Task: estimate the DFT-r2SCAN result for Cs8Hg7TiH8F48 in Cm.
Answer: cell volume per atom 16.3 Å³ per atom

Q: What does DFT-r2SCAN give for Rh2Ti in #65?
A: The cell volume per atom is 14.2 Å³ per atom.

Q: What does PBE0 give for MoAl2O6 in #136?
A: The cell volume per atom is 9.5 Å³ per atom.

Task: estimate the DFT-HSE06 result for NiCd15O16 in #229.
Answer: cell volume per atom 12.8 Å³ per atom

Q: What does r2SCAN+rVV10 give for Hf3C2 in #12?
A: The cell volume per atom is 14.8 Å³ per atom.

Task: estimate the r2SCAN+rVV10 result for BiPd in #194.
Answer: cell volume per atom 22.3 Å³ per atom
As measured, it has a volume of 22.04 Å³/atom (diffraction).

Q: What does r2SCAN+rVV10 give for Zn3Ag4 in #139?
A: The cell volume per atom is 15.5 Å³ per atom.

Q: What does DFT-HSE06 give for PrTeI in #59?
A: The cell volume per atom is 47.9 Å³ per atom.

Q: What does DFT-r2SCAN give for Zn17Ce2 in #166?
A: The cell volume per atom is 16.0 Å³ per atom.
Experiment gives Zn17Ce2 (R-3m) a volume of 16.68 Å³/atom (diffraction).

Q: What does r2SCAN0 give for TcGa20Sc11O48 in #22?
A: The cell volume per atom is 10.5 Å³ per atom.

Task: estimate the DFT-r2SCAN result for TiMgN2 in #62.
Answer: cell volume per atom 11.4 Å³ per atom

Q: What does DFT-r2SCAN give for Sn8Ge15RuO48 in #1?
A: The cell volume per atom is 13.4 Å³ per atom.